First-principles data

## Ti2BC (P-3m1)
r2SCAN, at 300 K with vibrations results
phonon-corrected volume V at room temperature from the r2SCAN meta-GGA: 10.80 Å³ per atom

## NaCl-type LaS
r2SCAN+rVV10, at 300 K with vibrations results
phonon-corrected volume V at room temperature from the r2SCAN meta-GGA: 25.48 Å³ per atom
measured: volume = 24.24 Å³/atom (diffraction)

## high-pressure delta-V$_2$O$_5$
r2SCAN, at 300 K with vibrations results
phonon-corrected volume V at room temperature from the r2SCAN meta-GGA: 10.31 Å³ per atom
measured: V2O5 (Pmmn): volume = 12.65 Å³/atom (diffraction)

## Zn5Al (Cmmm)
r2SCAN, at 300 K with vibrations results
phonon-corrected volume V at room temperature from the r2SCAN meta-GGA: 15.08 Å³ per atom

## Pr$_2$Ni$_5$B$_4$ (C2/m)
r2SCAN, at 300 K with vibrations results
phonon-corrected volume V at room temperature from the r2SCAN meta-GGA: 12.62 Å³ per atom

## Al$_4$CO$_4$ (Cmc2$_1$)
r2SCAN, at 300 K with vibrations results
phonon-corrected volume V at room temperature from the r2SCAN meta-GGA: 12.47 Å³ per atom
measured: volume = 12.46 Å³/atom (diffraction)

## Ni$_2$Si$_3$P$_5$ (Imm2)
r2SCAN, at 300 K with vibrations results
phonon-corrected volume V at room temperature from the r2SCAN meta-GGA: 17.09 Å³ per atom

## tetragonal TiH$_2$
r2SCAN, at 300 K with vibrations results
phonon-corrected volume V at room temperature from the r2SCAN meta-GGA: 7.34 Å³ per atom
measured: volume = 7.25 Å³/atom (diffraction)

## Ni$_7$CuP$_{16}$ (P-1)
r2SCAN, at 300 K with vibrations results
phonon-corrected volume V at room temperature from the r2SCAN meta-GGA: 14.92 Å³ per atom

## LaThP2 (R-3m)
r2SCAN, at 300 K with vibrations results
phonon-corrected volume V at room temperature from the r2SCAN meta-GGA: 26.67 Å³ per atom

## LuCrB$_4$ (Pbam)
r2SCAN, at 300 K with vibrations results
phonon-corrected volume V at room temperature from the r2SCAN meta-GGA: 9.52 Å³ per atom

## ThOsBN (P4/nmm)
r2SCAN, at 300 K with vibrations results
phonon-corrected volume V at room temperature from the r2SCAN meta-GGA: 14.02 Å³ per atom

## Na$_2$AgP (Cmcm)
r2SCAN, at 300 K with vibrations results
phonon-corrected volume V at room temperature from the r2SCAN meta-GGA: 22.01 Å³ per atom

## PrNi2As2 (I4/mmm)
r2SCAN, at 300 K with vibrations results
phonon-corrected volume V at room temperature from the r2SCAN meta-GGA: 17.01 Å³ per atom

## LaBN$_2$ (R-3m)
r2SCAN, at 300 K with vibrations results
phonon-corrected volume V at room temperature from the r2SCAN meta-GGA: 16.93 Å³ per atom
measured: LaBN2 (P-1): volume = 12.64 Å³/atom (diffraction)

## zinc-blende BeSe (F-43m)
r2SCAN, at 300 K with vibrations results
phonon-corrected volume V at room temperature from the r2SCAN meta-GGA: 17.41 Å³ per atom

## LiScHf$_2$N$_4$ (I-4m2)
r2SCAN, at 300 K with vibrations results
phonon-corrected volume V at room temperature from the r2SCAN meta-GGA: 11.33 Å³ per atom

## IrSbS (Pca2$_1$)
r2SCAN, at 300 K with vibrations results
phonon-corrected volume V at room temperature from the r2SCAN meta-GGA: 18.81 Å³ per atom
measured: volume = 18.23 Å³/atom (diffraction)

## LiSn3 (F-43m)
r2SCAN, at 300 K with vibrations results
phonon-corrected volume V at room temperature from the r2SCAN meta-GGA: 29.41 Å³ per atom

## ordered TaNiGe$_{0.25}$Si$_{0.75}$ (Pm)
r2SCAN, at 300 K with vibrations results
phonon-corrected volume V at room temperature from the r2SCAN meta-GGA: 13.54 Å³ per atom

## K$_3$LuSi$_2$O$_6$(OH)$_2$ (P-1)
r2SCAN, at 300 K with vibrations results
phonon-corrected volume V at room temperature from the r2SCAN meta-GGA: 13.42 Å³ per atom

## ScHfAl3C4 (P63mc)
r2SCAN, at 300 K with vibrations results
phonon-corrected volume V at room temperature from the r2SCAN meta-GGA: 11.95 Å³ per atom

## Mg$_3$Ni$_{20}$P$_6$ (Fm-3m)
r2SCAN, at 300 K with vibrations results
phonon-corrected volume V at room temperature from the r2SCAN meta-GGA: 11.61 Å³ per atom

## half-Heusler YPdSb
r2SCAN, at 300 K with vibrations results
phonon-corrected volume V at room temperature from the r2SCAN meta-GGA: 23.93 Å³ per atom